Calculated properties

We ran HSE06 on RbGeH (space group P21/m) and found that its calculated minimum direct band gap is 1.05 eV. We ran r2SCAN+rVV10 on Sr5Bi2Se2S6 (space group P-3m1) and found that its shear modulus μ is 27 GPa and its tensile modulus is 68 GPa. We ran r2SCAN+rVV10 on Ga2Se2S (space group Imm2) and found that its ΔHf is -0.73 eV atom⁻¹. When the Co2SrGeN (110) surface (space group Cmcm) is calculated with r2SCAN, the work function φ is 2.35 eV. We ran the RPA on the volume (on r2SCAN's orbitals) on RuThSi2 (space group P21/m) and found that its RPA equilibrium volume is 18.46 Å^3/atom. We ran G₀W₀@HSE06 on ZnCrF5 (space group C2/c) and found that its smallest same-spin direct gap from G0W0 on top of HSE06 is 7.14 eV, its CBM exchange splitting (G0W0, HSE06 starting point) is 1.15 eV, its G0W0 quasiparticle band gap with an HSE06 starting point is 7.14 eV and its VBM exchange splitting ΔEex (G₀W₀/HSE06) is 2.20 eV. We ran r2SCAN on Al7Co2Fe2 (space group C2/m) and found that its ΔHf is -0.30 eV atom⁻¹. We ran r2SCAN on MgCu2-type Al2Sr (space group Fd-3m) and found that its V/N is 23.5 Å^3/atom. When Mg3Rb2H8 (space group C2/m) is calculated with HSE06, the calculated band-gap energy is 4.06 eV. When MgK2GeSe4 (space group I-42m) is calculated with r2SCAN+rVV10, the total magnetic moment per atom is 0.00 Bohr magnetons per atom. When the (211) surface of Ga2SiS (space group I-42d) is calculated with r2SCAN, the surface energy is 0.79 J/m^2. We ran r2SCAN on MgCsH3 (space group R-3m) and found that its ρ is 3.20 g/cm³, its decomposition energy (negative if stable) is -1 meV/atom and its atomisation energy per atom is 2.21 eV atom⁻¹. When Mn2CuS4 (space group Fd-3m) is calculated with r2SCAN, the total magnetic moment per atom is 1.00 Bohr magnetons per atom. We ran vdW-DF-cx on GaGeTe (space group R-3m) and found that its total magnetic moment per atom is 0.00 Bohr magnetons per atom. When AlSiS (space group R-3m) is calculated with r2SCAN+rVV10, the ρ is 2.26 g/cm³, the decomposition energy (negative if stable) is 24 meV/atom and the atomisation energy per atom is 4.56 eV atom⁻¹. We ran HSE06 on SiAs4Te8 (space group F-43m) and found that its calculated minimum direct band gap is 1.34 eV. When ErPt3Ga2 (space group P63/mmc) is calculated with r2SCAN, the shear modulus μ is 62 GPa and the tensile modulus is 165 GPa. When AlTi2Si3 (space group Amm2) is calculated with r2SCAN, the B0 is 133 GPa. When Ta9O25P (space group I-4) is calculated with G₀W₀@HSE06, the lowest direct QP gap from one-shot GW starting from HSE06 is 5.31 eV and the difference between the lowest direct and fundamental band gaps (E_dir − Eg) from G₀W₀ on top of HSE06 is 0.10 eV. We ran HSE06 on ε-In2S3 and found that its ΔHf is -0.65 eV atom⁻¹. When In2S3 (I41/amd) is measured, the formation enthalpy is -82.8 kcal/mol, or -0.718 eV/atom (Knudsen mass spectrometry). When chalcopyrite GaCuTe2 is calculated with the RPA on the volume (on r2SCAN's orbitals), the RPA equilibrium volume is 27.14 Å^3/atom. When P2Se5 (space group Fdd2) is calculated with r2SCAN+rVV10, the ρ is 3.71 g/cm³, the decomposition energy (negative if stable) is 50 meV/atom and the atomisation energy per atom is 2.94 eV atom⁻¹. We ran r2SCAN on CuLa4LiO8 (space group Cmmm) and found that its V/N is 13.1 Å^3/atom. In the lab, it shows a volume of 12.96 Å³/atom (diffraction). We ran HSE06 on orthorhombic MgLiN and found that its calculated band-gap energy is 3.49 eV. In the lab, MgLiN (alloy, Fm-3m) shows a band gap of 3.2 eV (photoacoustic spectroscopy).